1. rock-salt RbCl in Fm-3m, on the r2SCAN+rVV10 structure: PBE0 computed E_gap 7.09 eV [experimental value: band gap = 8.2 eV (rocksalt, 80 K, direct, Γ15(3/2)-Γ1 interband threshold, optical absorption)]
2. CdMoTeO6 (cadmium telluromolybdate) in No. 113: vdW-DF3-opt2 computed E_gap 2.98 eV [experimental value: band gap = 3.59 eV (tetragonal)]
3. CdI2-type stannic selenide: r2SCAN0 computed E_gap 2.27 eV [experimental value: optical gap = 1.21 eV (300 K, piezoreflectance)]
4. tetragonal strontium molybdate(VI), on the r2SCAN structure: G0W0@HSE06 computed E_gap 6.58 eV
5. LiEuPSe4 in No. 40: HSEsol computed E_gap 1.48 eV [experimental value: band gap = 2.0 eV]
6. antifluorite Na2Se in Fm-3m, on the r2SCAN+rVV10 structure: G0W0@HSE06 computed E_gap 4.41 eV
7. alpha-dibismuth trimolybdenum dodecaoxide: r2SCAN, corrected for spin-orbit coupling computed E_gap 2.73 eV [experimental value: band gap = 2.88 eV]
8. Ca3WO6 (tricalcium tungstate) in No. 14: revPBE computed E_gap 3.18 eV [experimental value: band gap = 3.6 eV (powder, diffuse reflectance)]
9. spinel CdSc2S4, on the r2SCAN structure: mBJ computed E_gap 1.89 eV [experimental value: optical gap = 2.3 eV (spinel, optical absorption)]
10. B3 beryllium selenide, on the r2SCAN structure: LC-ωPBE computed E_gap 8.06 eV [experimental value: band gap = 4.0 eV]
11. RuIn3 in P42/mnm: B3LYP computed E_gap 1.02 eV
12. TlPbI3 (thallium lead triiodide) in No. 63, on the r2SCAN+rVV10 structure: r2SCAN0 computed E_gap 3.64 eV [experimental value: band gap = 2.3 eV]
13. perovskite praseodymium scandium oxide, on the r2SCAN structure: B3LYP (remark: 4f levels left out) computed E_gap 6.36 eV [experimental value: band gap = 4.74 eV]
14. Cu3PS4 (copper(I) tetrathiophosphate) in No. 31, on the r2SCAN structure: DD-RSH-CAM with spin-orbit coupling computed E_gap 2.58 eV
15. K3B6O10Cl (KBOC) in No. 160: B3LYP computed E_gap 7.11 eV
16. K2CuGa3Se6 (potassium copper gallium selenide) in No. 15, on the r2SCAN+rVV10 structure: CAM-B3LYP computed E_gap 4.96 eV
17. Cs2Hg3S4 in Ibam, on the r2SCAN+rVV10 structure: QSGW with the vertex computed E_gap 3.56 eV [experimental value: band gap = 2.8 eV]
18. Ba2HgS5 in Pnma: DFT-HSE06 computed E_gap 2.74 eV
19. ErBiW2O9 (erbium bismuth tungsten oxide) in No. 62: MS2 (remark: 4f levels left out) computed E_gap 3.02 eV
20. dioptase (CuSiO3·H2O): RPBE computed E_gap 0.97 eV [experimental value: band gap = 3.8 eV (rhombohedral dioptase, hexahydrate, powder, 300 K, UV-VIS reflectance)]
21. TiOCl (titanium(III) oxide chloride) in No. 59: BLYP (remark: it relaxed far from the starting structure) computed E_gap 0.00 eV [experimental value: band gap = 1.8 eV]
22. Tl3PS4 (thallium tetrathiophosphate) in No. 62: r2SCANh computed E_gap 2.98 eV [experimental value: band gap = 2.0 eV (from S K emission and absorption edges, error 0.2 eV, X-ray emission and absorption)]
23. langbeinite dithallium dicadmium sulfate: r2SCAN+rVV10 computed E_gap 5.02 eV
24. Li2PbGeS4 in No. 121: HSE06+D3 computed E_gap 3.08 eV [experimental value: band gap = 2.41 eV]